DFT results

Task: estimate the PBE0@PBE result for Li8S3O (space group Pm-3m) (+2.25% biaxial strain in the (001) plane, other dimensions held).
Answer: computed band gap 4.64 eV

Task: estimate the HSE06@PBE result for Ca4PSbO (space group I4mm).
Answer: computed band gap 2.02 eV

Q: What does RPBE give for CsCl-type FeSi?
A: The E_form is -0.43 eV per atom.
In the lab, FeSi (cubic, P213) shows a formation enthalpy of -80.4 kJ/mol.

Q: What does MACE-MPA-0 (machine-learned potential) give for SnHfSi2O8 (space group Pmmm) (remark: without LO-TO splitting)?
A: The highest-frequency Γ mode without LO–TO splitting is 822 cm^-1.

Task: estimate the PBE+D3(BJ) result for w-BN (space group P63mc) (+3% biaxial strain in the (0001) plane).
Answer: strain energy per atom 32.83 meV per atom and average in-plane stress (σxx + σyy)/2 (tensile > 0) 27.85 GPa

Q: What does DFT (PBEsol) give for hafnium tantalum nitride (HfTaN2) (space group P-6m2) (on the lattice of HfWN2) (remark: without LO-TO splitting)?
A: The highest-frequency Γ mode without LO–TO splitting is 610 cm^-1.

Q: What does DFT (PBEsol) give for gallium aluminum phosphide (GaAl4P5) (space group Cm) (+2% biaxial strain in the (001) plane)?
A: The lattice parameter along the a axis is 13.07 Å, the b lattice parameter is 3.942 Å, the unit-cell edge length c is 9.449 Å, the density ρ is 2.645 g/cc, the average nearest-neighbor distance is 2.376 Å and the shortest Al–X distance (X in the first shell) is 2.375 Å.

Task: estimate the DFT (PBEsol) result for NiCdZnO3 (space group Imm2).
Answer: atomic volume 12.8 Å3/atom

Task: estimate the rSCAN result for L12 LuAl3 (on the lattice of LuGa3).
Answer: mean carrier speed at the Fermi energy 8.108 10⁵ m/s

Q: What does DFT (PBEsol) give for L10 NiFe (space group P4/mmm)?
A: The magnetization M is 1.58 Bohr magnetons per atom.
Measurements on Fe0.5Ni0.5 (alloy, Fm-3m) find a saturation moment per atom of 1.56 μB (single crystal, 300 K, disordered, volume magnetization).

Task: estimate the BLYP result for hexagonal Ni2In (at 8 GPa) (remark: doubtful: the average over energy may be far from the value at the Fermi level itself, and can even change the other way).
Answer: near-Fermi-level density of states (DOS, window half-width ≈ 0.2 eV) 0.600 states/eV per atom

Q: What does DFT (PBEsol) give for rhombohedral Sb (space group R-3m) (+0.75% biaxial strain in the (11-20) plane) (remark: doubtful: the k-mesh, or the interpolation on it, may be too coarse)?
A: The near-Fermi-level density of states (DOS, window half-width ≈ 0.2 eV) is 0.071 states/eV per atom.

Q: What does PBE+D3(BJ) give for indium gallium sulfide (InGaS2) (space group R3m)?
A: The hole effective mass (harmonic mean over directions) is 0.304 m_e, the Voigt–Reuss–Hill shear modulus is 19.78 GPa, the Young's modulus E in the Hill approximation is 49.11 GPa, the single-crystal elastic constant C11 is 90.16 GPa and the single-crystal elastic constant C12 is 25.92 GPa.

Q: What does DFT (PBEsol) give for lead titanium molybdenum oxide (Pb2TiMoO6) (space group Fm-3m) (remark: doubtful)?
A: The spin polarization ratio near the Fermi energy is 10.05 % and the highest spin magnetic moment among all atomic sites is 0.258 μB.

Q: What does revPBE give for gallium aluminum phosphide (Ga5AlP6) (space group P3m1) (+6.75% shear strain between [0001] and [1-100])?
A: The average electron effective mass is 0.40 m_e.

Q: What does WC give for gold copper oxide (AuCu3O2) (space group R-3m) (at 2.5 GPa)?
A: The hole effective mass (harmonic mean over directions) is 1.148 m_e.

Task: estimate the r2SCAN meta-GGA result for Ag2SiO3 (space group Cmcm).
Answer: E_form -1.57 eV per atom

Task: estimate the WC+SOC result for Cu3Au-type PdCu3 (-2% biaxial strain in the (001) plane) (remark: doubtful).
Answer: mean carrier speed at the Fermi energy 7.025 10⁵ m/s

Q: What does r2SCAN meta-GGA give for FeNiB2 (space group Pmc21) (remark: doubtful: it includes the strain energy of another functional's geometry)?
A: The E_form is -0.21 eV per atom.

Q: What does r2SCAN meta-GGA give for rhodochrosite (MnCO3) (-1.5% biaxial strain in the (10-10) plane, other dimensions held)?
A: The average electron effective mass is 1.30 m_e.

Task: estimate the r2SCAN meta-GGA result for the Nb-W-Mo compound Nb2WMo (space group P2/m) (-3.6% biaxial strain in the (100) plane).
Answer: atomic volume 16.4 Å3/atom

Task: estimate the MACE-MPA-0 (machine-learned potential) result for scandium indium gallium nitride (Sc2In2GaN5) (space group Cm) (+4.5% shear strain between [100] and [010]).
Answer: strain energy per atom 4.824 meV per atom and shear stress 2.591 GPa

Q: What does rigid-ion Morse (force field) give for SnSi3O8 (space group C2/m) (at 6 GPa)?
A: The atomic volume is 9.0 Å3/atom.

Q: What does DFT (PBEsol) give for anatase-type ZrO2 (space group I41/amd)?
A: The computed smallest valence-to-conduction band gap at the same k-point is 4.050 eV.
Experimentally, ZrO2 (monoclinic, P21/c) has a smallest direct gap of 5.3 eV (electron energy loss spectroscopy).

Task: estimate the MACE-MPA-0 (machine-learned potential) result for MgZnSSe (space group P3m1).
Answer: lowest q = 0 optical phonon frequency ν_opt (minus sign if imaginary) 62.34 cm^-1

Task: estimate the DFT (PBEsol) result for LaLuGa2S6 (space group P4/mmm).
Answer: near-Fermi-level density of states (DOS, window half-width ≈ 0.2 eV) 0.244 states/eV per atom

Task: estimate the DFT-LDA result for TaWS2Se2 (space group P-6m2) (remark: doubtful: it includes the strain energy of another functional's geometry).
Answer: E_form -0.88 eV per atom

Task: estimate the DFT (PBEsol) result for zinc telluride (ZnTe) (space group R3m).
Answer: B0 51 GPa
In the lab, ZnTe (cubic ZnS type, F-43m) shows a bulk modulus of 51 GPa (mean cation polyhedral modulus, equals crystal's by symmetry).

Task: estimate the DFT (PBE) result for Hg5S2Se2Te (space group I-4m2).
Answer: density ρ 7.392 g/cc, average nearest-neighbor distance 2.683 Å, lattice parameter along the a axis 4.435 Å, unit-cell edge length c 30.90 Å and ⟨d⟩ from the Hg site to its 4 NNs 2.705 Å

Task: estimate the DFT (PBEsol) result for BaSnO3 (space group Imma) (+0.8% uniaxial strain along [001]).
Answer: atomic volume 14.1 Å3/atom
In experiments on unstrained BaSnO3 (Pm-3m), the volume is 13.87 Å³/atom (diffraction).

Task: estimate the MACE-MPA-0 (machine-learned potential) result for a sheet of TiSe2.
Answer: lowest q = 0 optical phonon frequency ν_opt (minus sign if imaginary) 114.5 cm^-1

Task: estimate the PBE+D3(BJ) result for tungsten molybdenum sulfide (WMoS4) (space group P-3m1) (-3% biaxial strain in the (0001) plane, other dimensions held).
Answer: computed band gap 0.81 eV
Measurements on unstrained WMoS4 (alloy, P63/mmc) find a band gap of 1.4 eV (photoluminescence at ambient conditions).